LuN (space group Fm-3m) | PBE | unit-cell parameter a 4.734 Å | crystal density 11.83 g/cm^3 | mean nearest-neighbor separation 2.367 Å | mean bond length at the Lu site for 6-fold coordination 2.367 Å; vs expt.: a = 4.766 Å (rock-salt), density 11.6 g/cm³
cotunnite-type CaH2 (space group Pnma), neutral hydrogen interstitial, calculated in a cell of 24 atoms | rSCAN | theoretical largest eigenvalue gap in the neighborhood of the Fermi level 1.918 eV | theoretical energy gap between occupied and unoccupied states 0.645 eV
Janus SnSSe, 2D sheet, 3-layer slab | PBE0@PBE | theoretical bandgap energy 1.96 eV; vs expt.: SnSSe (alloy, P-3m1): band gap 1.59 eV (nanostructure, diffuse reflectance)
CuSbPCl (space group P3m1), sheet, 1 layer | HSEsol | theoretical bandgap energy 1.38 eV
RuNiAl2 (space group Fm-3m), platinum substitutional on nickel, 1-in-8 replacement | PBE | DOS near EF (about ±0.4 eV) 0.368 states/eV per atom
Cd3MgZn2O6 (space group P31m), (10-10) surface, 5.1 Å film | HSE06@PBE | theoretical bandgap energy 2.79 eV
NaCuSe (1 0 0) (space group P4/nmm), 10.1 Å slab | PBE+D4 (remark: doubtful: it includes the strain energy of another functional's geometry) | surface formation energy 0.58 J/m2
HfS3 (space group P21/m), sheet, 1 layer | PBE0@PBE | ionization potential (IP) 6.83 eV
KNi2S2 (1 0 1) (space group I4/mmm), 3.7 Å slab | r2SCAN | DOS near EF (about ±0.2 eV) 0.309 states/eV per atom | spin polarisation near the Fermi level 5.55 % | largest single-site spin moment (m_max) 0.375 Bohr magnetons
CuPt-ordered Ga2AsSb (space group R3m), (11-20) surface, 4.2 Å film | PBE | surface formation energy 0.36 J/m2
VCoSi (1 0 0) (space group Pnma), 11.8 Å slab | BLYP | DOS near EF (about ±0.2 eV) 0.749 states/eV per atom
Si2CGe (space group P3m1), tin substitutional on germanium, 1-in-9 replacement | r2SCAN | unit-cell parameter a 3.460 Å | cell length c 5.951 Å | mean dopant–neighbour distance over the 4 closest atoms 2.437 Å | per-atom volume change ΔV/V0 1.470 %
CsMgF3 (space group Pm-3m) | PBEsol | direction-averaged optical dielectric constant 2.492 | static refractive index n(0) averaged over directions 1.579 | Δn (ne − no) 0.000
VMo3Te5S3 (space group Pm) | PET-MAD-S 1.6 (machine-learned potential) (remark: doubtful: it includes the strain energy of another functional's geometry) | mixing energy relative to VMo3Te8 and VMo3S8 in the Pm structure 10.03 meV atom⁻¹
Ge (space group I4/mmm), (100) surface, 10.3 Å film, hydrogen-capped | LDA | theoretical bandgap energy 0.63 eV
MoC, (11-20) film, about 7 Å thick, with Si for the outermost C | r2SCAN | DOS near EF (about ±0.2 eV) 0.568 states/eV per atom